Calculated properties

Sc2InHf2N5 (R-3m), +1% uniaxial strain along [11-20]
functional: PBE
volume: 13.2 Å³ per atom

ScNO4 (I41/amd)
functional: PBEsol
volume: 9.5 Å³ per atom

Co4GeSi3 (R3), (10-10) in-plane biaxial strain of -3.6%
functional: MACE-MPA-0 (machine-learned potential)
volume: 10.7 Å³ per atom

silica (P1), (001) in-plane biaxial strain of -1%
functional: PET-MAD-S 1.6 (machine-learned potential)
volume: 16.8 Å³ per atom
experimental value: unstrained SiO2 (P1): volume = 14.74 Å³/atom (diffraction)

FeNiS4 (P2/m), uniaxial strain ∥ [100]: +1%
functional: LDA
volume: 13.5 Å³ per atom

Al4SbAs3 (Amm2)
functional: LDA
volume: 23.8 Å³ per atom

ZrHfSi2 (Pm)
functional: MACE-MPA-0 (machine-learned potential)
volume: 17.3 Å³ per atom

Ag3VO4 (C2/c), -1.5% biaxial strain in the (001) plane
functional: PET-MAD-S 1.6 (machine-learned potential)
volume: 14.3 Å³ per atom
experimental value: unstrained Ag3VO4 (C2/c): volume = 14.55 Å³/atom (153 K, diffraction)

AuAg2In (Fm-3m), at 6 GPa
functional: PBE
volume: 18.0 Å³ per atom

Bi5Sb3Se12 (Pm)
functional: r2SCAN
volume: 29.4 Å³ per atom

Ti3WSi4 (Pmmm)
functional: r²SCAN+rVV10
volume: 14.3 Å³ per atom

Co3NiCu3Zn (P-6m2)
functional: LDA
volume: 10.8 Å³ per atom